Simulation summary

According to GGA-PBEsol, B3 AlSb ((001) plane strained biaxially by -1.2%) has a lowest zone-center optical phonon frequency (negative if imaginary) of 315.4 cm-1, a Tr(κ<sub>L</sub>)/3 at 300 K of 40.06 W/m-K, a phonon thermal conductivity κ<sub>ph</sub> in the plane normal to c at 300 K of 39.26 W/m-K, a c-axis lattice thermal conductivity at 300 K of 41.67 W/m-K and a direction-averaged lattice contribution to the thermal conductivity at 300 K with every element isotopically pure of 40.87 W/m-K. In experiments on unstrained AlSb (F-43m), the thermal conductivity is 56 W/(m K) (300 K). In experiments on unstrained AlSb (zincblende, F-43m), the thermal conductivity is 0.56 W/(cm K) (300 K).

According to HSE06, BGd<sub>2</sub> (space group R-3m) has a lowest zone-center optical phonon frequency (negative if imaginary) of 95.17 cm-1.

According to r2SCAN+rVV10, I<sub>4</sub>OW (space group I4/m) has a lowest zone-center optical phonon frequency (negative if imaginary) of 33.21 cm-1.

At the PET-OMAD-S (machine-learned potential) level, Hf<sub>2</sub>SSeSi<sub>2</sub> (space group P4mm) shows a lowest zone-center optical phonon frequency (negative if imaginary) of 93.73 cm-1.

At the HSE06 level, Heusler Co<sub>2</sub>MnSi (space group Fm-3m) ((001) in-plane biaxial strain of +1%, no out-of-plane cell relaxation) shows a lowest zone-center optical phonon frequency (negative if imaginary) of 261.9 cm-1.

At the MACE-MPA-0+D3(BJ) (machine-learned potential) level, CuAlS2 (space group Pm) (at 0.5 GPa) shows a lowest zone-center optical phonon frequency (negative if imaginary) of 115.5 cm-1.

At the r²SCAN level, antiperovskite InNSc<sub>3</sub> (space group Pm-3m) (ε_[110] = -1.2%, uniaxial) shows a lowest zone-center optical phonon frequency (negative if imaginary) of 152.7 cm-1.

According to r²SCAN, Cu<sub>2</sub>S<sub>3</sub>Si (space group Cmc2<sub>1</sub>) (ε_[100] = +2%, uniaxial) has a lowest zone-center optical phonon frequency (negative if imaginary) of 66.83 cm-1, an average electronic part of the relative permittivity of 7.784 and a polarization-averaged long-wavelength refractive index of 2.790.

According to GGA-PBEsol, Be<sub>3</sub>HgTe<sub>6</sub>Zn<sub>2</sub> (space group P3m1) has a lowest zone-center optical phonon frequency (negative if imaginary) of 21.61 cm-1.

At the HSE06 level, MgNi3Ag2 (space group P-3m1) (on the lattice of MgPd3Ag2) shows a lowest zone-center optical phonon frequency (negative if imaginary) of 68.88 cm-1.

According to LDA, Cr<sub>2</sub>Pt (space group Fd-3m) has a lowest zone-center optical phonon frequency (negative if imaginary) of 123.0 cm-1.

According to EAM (force field), MoAu4 (space group R-3m) has a lowest zone-center optical phonon frequency (negative if imaginary) of 29.90 cm-1.

According to GGA-PBEsol, CdO<sub>16</sub>W<sub>4</sub>Zn<sub>3</sub> (space group P2) ((100) plane strained biaxially by +1%) has a lowest zone-center optical phonon frequency (negative if imaginary) of 65.85 cm-1, an average electronic part of the relative permittivity of 5.289 and a polarization-averaged long-wavelength refractive index of 2.300.

According to optB88-vdW, PdAl2 (space group Fm-3m) has a lowest zone-center optical phonon frequency (negative if imaginary) of 218.5 cm-1.

At the GGA-PBEsol level, rocksaline MgMoN<sub>2</sub> ((11-20) in-plane biaxial strain of +2.4%, no out-of-plane cell relaxation) shows a lowest zone-center optical phonon frequency (negative if imaginary) of 106.8 cm-1.

At the GGA-PBEsol level, As<sub>4</sub>Be<sub>2</sub>SiSn (space group I-4) shows a lowest zone-center optical phonon frequency (negative if imaginary) of 90.54 cm-1.

According to r²SCAN, KSSeY (space group R3m) has a lowest zone-center optical phonon frequency (negative if imaginary) of 105.1 cm-1.

At the GGA-PBEsol level, TaVIr2O8 (space group Immm) (+1% biaxial strain in the (001) plane, other dimensions held) shows a lowest zone-center optical phonon frequency (negative if imaginary) of 50.99 cm-1.

According to PET-OMAD-S (machine-learned potential), Cd4SSe2Te (space group R3m) has a lowest zone-center optical phonon frequency (negative if imaginary) of 44.32 cm-1.

According to HSEsol, LaNiO<sub>2</sub> (space group P4/mmm) (remark: doubtful) has a lowest zone-center optical phonon frequency (negative if imaginary) of -135.5 cm-1.

At the SevenNet-0 (machine-learned potential) level, CdCoNiPb (space group F-43m) (on the lattice of CdRhNiPb) shows a lowest zone-center optical phonon frequency (negative if imaginary) of 39.84 cm-1.

At the HSE06 level, AuBa<sub>4</sub>Zn (space group P4/mmm) (using the Ba<sub>4</sub>CuZn cell parameters) shows a lowest zone-center optical phonon frequency (negative if imaginary) of 20.96 cm-1.

At the MACE-MPA-0 (machine-learned potential) level, Al<sub>3</sub>As<sub>2</sub>In<sub>4</sub>Sb<sub>5</sub> (space group R3m) (+3% [0001] uniaxial strain, lateral dimensions fixed) shows a lowest zone-center optical phonon frequency (negative if imaginary) of 21.74 cm-1.

At the r2SCAN+rVV10 level, SnPt4S3Se7 (space group P3m1) shows a lowest zone-center optical phonon frequency (negative if imaginary) of 16.68 cm-1.